First-principles data

Rb2TeO2F4 [#87], neutral point defect V(Rb), supercell size: 36 atoms
functional: optB88-vdW
total spin magnetic moment of the cell: 1 Bohr magnetons
max. atomic spin moment ms: 0.122 Bohr magnetons

SrCo2N2 [I4/mcm], (100) surface, 12.0 Å film
functional: r²SCAN
E_vac − EF: 3.26 eV

intermetallic Ti2Bi [#139], point defect Sn(Bi), sublattice concentration 1/10
functional: MACE-MPA-0 (machine-learned potential)
substitution energy E_sub: -0.48 eV

intermetallic Th2Pd2In(100) surface [#127], t_film = 15.6 Å
functional: r²SCAN
average DOS within approximately ±0.2 eV of the Fermi level: 0.777 states/eV per atom

Ti4C2O(001) surface [#12], t_film = 13.9 Å
functional: r²SCAN
E_vac − EF: 4.52 eV

intermetallic Mg9In2Al [#123], neutral point defect V(Mg) (site 1 of 4), vs. pure elements, 48 atoms/cell
functional: PBEsol
formation enthalpy: 0.89 eV

NbWSi3C5 [#156], neutral point defect V(Nb), vs. pure elements, 40 atoms/cell
functional: LDA
remark: doubtful: it includes the strain energy of another functional's geometry
formation enthalpy: 4.14 eV

AgBC4N4 [#215], point defect Al(B), sublattice concentration 1/4
functional: DD-RSH-CAM
calculated largest gap near EF: 8.761 eV
calculated highest occupied to lowest unoccupied eigenvalue gap: 8.761 eV

Sr4SnS5 (strontium tin sulfide) [#87]
functional: TASK
threshold energy for strong absorption (10 per micrometer): 2.281 eV
193 nm refractive index: 1.496
k at 193 nm: 1.135

BaMgH4 [Cmcm], (110) surface, 7.9 Å film
functional: PBEsol
surface energy: 0.62 J/m2

intermetallic CrPd5Ru3 [#44]
functional: MS-B86bl
average DOS within approximately ±0.4 eV of the Fermi level: 0.989 states/eV per atom

Nb [#66]
functional: PBEsol
atomic volume: 17.9 Å³/atom
experiment: Nb (Im-3m): volume = 18.56 Å³/atom (diffraction)

Pd6InSb (palladium indium antimonide) [#187]
functional: OFR2
average DOS within approximately ±0.4 eV of the Fermi level: 0.450 states/eV per atom

Ca4BiTe2Br(100) surface [#139], t_film = 15.7 Å
functional: HISS+SOC
ionization potential (IP): 4.07 eV

intermetallic MgPt2 [#141]
functional: vdW-DF3-opt2
average DOS within approximately ±0.4 eV of the Fermi level: 0.474 states/eV per atom

LuSBr [Pmmn], neutral Br-on-S antisite, 24-atom cell, from the pure elements
functional: PET-OMat-S+D3(BJ) (machine-learned potential)
formation enthalpy: 1.16 eV

CsVMo2O8 [P-3m1]
functional: LDA
net magnetic moment μ: 0.17 μB/atom

intermetallic MoFe2Pt3 [#123]
functional: HSE06
net magnetic moment μ: 1.23 μB/atom

K2H2MnOF5 [#11], point defect P(O), sublattice concentration 1/4
functional: PBEsol+DMFT
remark: not the ground state
largest persistent d-electron local moment in the paramagnet: 3.920 Bohr magnetons
maximum instantaneous local moment of a d shell: 3.965 Bohr magnetons

BaPdSi (barium palladium silicide) [#198], point defect Ge(Si), sublattice concentration 1/8
functional: vdW-DF3-opt1
average DOS within approximately ±0.4 eV of the Fermi level: 0.346 states/eV per atom

Mg2Ir3Sb (magnesium iridium antimonide), thin (10-10)-oriented layer, approximately 8 Å thick, indexed in the unit cell of the ordered structure
functional: optB88-vdW
calculated bandgap: 0.00 eV

Ni2Zn3Ge [Fd-3m], Pt substituting for Ni, 1 in 8
functional: PBEsol+DMFT
largest persistent d-electron local moment in the paramagnet: 0.041 Bohr magnetons
maximum instantaneous local moment of a d shell: 0.925 Bohr magnetons

La6In2N (lanthanum indium nitride), thin (111)-oriented layer, ~12 Å thick, indexed on the ordered crystal's axes, outermost In replaced by Fe
functional: vdW-DF
net magnetic moment μ: 0.20 μB/atom

Hf2ZrTiSe8 (hafnium zirconium titanium selenide) [#12]
functional: HSE06+D3
a-axis length: 12.55 Å
cell length b: 7.400 Å
cell length c: 8.968 Å
theoretical density: 6.297 g/cm3
average nearest-neighbor distance: 2.606 Å
β (conventional cell): 134.4 deg